| formula | space group | system | functional | remark | calculated band gap [eV] | measured |
|---|---|---|---|---|---|---|
| tantalum tungsten sulfide (Ta2WS6) | Cm, no. 8 | - | PBE+D3(BJ) | - | 0.00 | - |
| wurtzite aluminium antimonide | - | - | r²SCAN | - | 1.42 | AlSb (phase not stated): band gap 1.6 eV (indirect, approximate absorption edge, optical absorption) |
| gallium monoselenide | P-6m2, no. 187 | sheet, 4 layers | HSE06@PBE | - | 1.81 | GaSe (two tetralayers, P-6m2): band gap 3.0 eV (few layers, film, 2 layers, 77 K, STS) |
| InSbSeTe2 | R3m | sheet, 2 layers | optB86b-vdW | doubtful: the gap is so narrow that the bands may be crossed or inverted | 0.12 | - |
| cubic diamond (carbon) | - | (1 1 1) surface, 6.2 Å film, hydrogen-capped | HSE06@PBE | - | 3.67 | bulk C (diamond, Fd-3m): band gap 5.5 eV |
| ZnTiO2Cl2 | Pmm2 | sheet, 3 layers | LDA+U | - | 0.87 | - |
| nickel molybdenum phosphide (NiMoP2) | P63/mmc, no. 194 | (11-20) surface, 8.3 Å film | r²SCAN | - | 0.00 | - |
| InCuSSe | P3m1, no. 156 | (11-20) surface, 8.0 Å film | WC | - | 0.33 | bulk InCuSSe (I-42d): band gap 1.25 eV (powder, diffuse reflectance) |
| ZrSSe | - | sheet | HSE03 | - | 1.17 | - |
| Ti2N2O | Cmc21, no. 36 | - | LDA | - | 2.00 | - |
| BiNbTe4 | Imma | - | GGA-PBEsol | - | 0.00 | - |
| GaBP2 | P-4m2 | - | GGA-PBE | - | 0.37 | - |